[MACE-MPA-0 (machine-learned potential)] CuCd2GaSe4 [Cm]: average volume per atom = 26.4 A^3/atom
[DFT (PBE)] ScYSi2O7 [C2], +1.5% equibiaxial strain in (001), other strain components zero (remark: doubtful): harmonic mean of the directional hole effective masses = 2.422 m0
[PBE+U] NaLaHf2O6 [P4/mmm] (remark: doubtful): harmonic mean of the directional hole effective masses = 1.661 m0
[DFT (PBEsol)] rock-salt VC [Fm-3m], +0.8% biaxial strain in the (001) plane: calculated VBM–CBM gap = 0.00 eV; vs expt.: unstrained VC (NaCl type, Fm-3m): band gap = 0 eV (a metal, no gap)
[DFT (PBE)] PdNiSi [F-43m], constrained to the PtPdSi lattice: lowest Γ-point phonon frequency excluding acoustic modes (imaginary reported as negative) = 157.1 cm-1
[DFT (PBEsol)] AlIn2ScO6 [Cm], constrained to the ScGa2AlO6 lattice: calculated VBM–CBM gap = 2.52 eV
[DFT (PBE)] indium gallium zinc oxide [R3m], biaxial ε_∥ = +0.8%, (0001) plane: calculated smallest direct gap = 1.108 eV; vs expt.: unstrained InGaZnO4 (R-3m): band gap = 3.27 eV (powder, optical gap)
[DFT (PBE)] aluminum orthotantalate [P2/c]: density = 7.280 g/cm³, mean NN distance = 1.917 Å, a = 4.562 Å, lattice parameter b = 5.516 Å, c-axis lattice parameter = 4.930 Å, angle between the a and c axes of the conventional cell = 91.16 °; vs expt.: AlTaO4 (alumotantite, Pbcn): density = 7.47 g/cm³
[PBE+U] InMnRbF6 [Imma]: largest atomic spin magnetic moment = 4.670 μB
[PBE+D3(BJ)] thenardite (Na2SO4) [Fddd]: average volume per atom = 12.5 A^3/atom; vs expt.: volume = 12.67 Å³/atom (diffraction)
[PET-OMat-S (machine-learned potential)] Pt3FePd4 [I4/mmm]: enthalpy of formation = -0.09 eV per atom
[DFT (PBE)] tungsten mononitride [P63mc], +1.5% [0001]/[1-100] shear strain: electronic DOS in a window of about ±0.2 eV centered on the Fermi energy = 0.689 states/eV per atom, mean Fermi velocity ⟨v_F⟩ = 3.876 10⁵ m/s
[r2SCAN meta-GGA] Pb2Zn3Ag3 [Pmm2], constrained to the Ag3Zn3Sn2 lattice: mean NN distance = 2.753 Å, Pb-site bond length averaged over the 12 nearest neighbours = 3.102 Å
[optB88-vdW] In4Sb3P [P-43m]: average volume per atom = 34.0 A^3/atom
[MACE-MPA-0 (machine-learned potential)] zinc pyroarsenate [C2/m], biaxial ε_∥ = +1.2%, (010) plane: average volume per atom = 12.7 A^3/atom; vs expt.: unstrained Zn2As2O7 (C2/c): volume = 12.13 Å³/atom (240 K, diffraction)
[DFT (PBEsol)] Co3Rh3MoTi [P4mm], +1.6% equibiaxial strain in (001), other strain components zero: mean NN distance = 2.558 Å, minimum distance from Mo to its nearest neighbors = 2.488 Å, longest Mo–X distance (X = first-shell neighbor) = 2.649 Å
[GW (G0W0@PBE)] cubic cadmium(II) telluride, [001] axis strained by +1%, remaining dimensions unchanged: calculated VBM–CBM gap = 1.22 eV; vs expt.: unstrained CdTe (F-43m): band gap = 1.49 eV (300 K)
[DFT (PBE)] B2 cobalt monoaluminide: average volume per atom = 11.6 A^3/atom
[DFT (PBE)] CdFe6Sb4 [P-6m2]: a = 7.321 Å, c-axis lattice parameter = 4.236 Å
[DFT-LDA] SnSiS4 [I-4]: electron effective mass = 0.34 m0
[r2SCAN+SOC] hafnium indium carbide MAX phase [P63/mmc], [1-100] axis strained uniaxially by +2.4%: electronic DOS in a window of about ±0.2 eV centered on the Fermi energy = 0.236 states/eV per atom
[PBE0@PBE] MoWO6 [P21/m], +3% equibiaxial strain in (001), other strain components zero: calculated VBM–CBM gap = 3.84 eV
[r2SCAN meta-GGA] Zr2CN [Pm]: a = 5.514 Å, lattice parameter b = 3.246 Å, c-axis lattice parameter = 11.24 Å, density = 6.881 g/cm³, mean NN distance = 2.312 Å, angle between the a and c axes of the conventional cell = 90.05 °
[DFT (PBE)] NiAs-type titanium(II) selenide [P63/mmc] (remark: without LO-TO splitting): top zone-centre optical mode = 252 cm-1
[DFT (PBE)] NbCr3Li2O8 [R-3m] (remark: not the ground state): density = 4.319 g/cm³, mean NN distance = 1.998 Å, a = 5.972 Å, c-axis lattice parameter = 14.59 Å, Cr-site bond length averaged over the 6 nearest neighbours = 2.014 Å
[PBE+D3(BJ)] ReMoS2Se2 [P-6m2]: average volume per atom = 18.7 A^3/atom
[r2SCAN meta-GGA] Al2PAs [R-3m]: average volume per atom = 17.1 A^3/atom
[DFT (PBE)] SbNiO3 [R-3c]: electronic DOS in a window of about ±0.2 eV centered on the Fermi energy = 0.447 states/eV per atom
[PBE+U] Ba2CaNi3O6 [Fmmm]: enthalpy of formation = -2.01 eV per atom
[DFT (PBEsol)] NaLiO [P4/nmm], biaxial ε_∥ = -1.6%, (001) plane: average volume per atom = 9.9 A^3/atom
[DFT (PBE)] PtBaP [P213]: electronic DOS in a window of about ±0.4 eV centered on the Fermi energy = 0.401 states/eV per atom
[r2SCAN meta-GGA] WMo3N4 [C2/m]: average volume per atom = 10.1 A^3/atom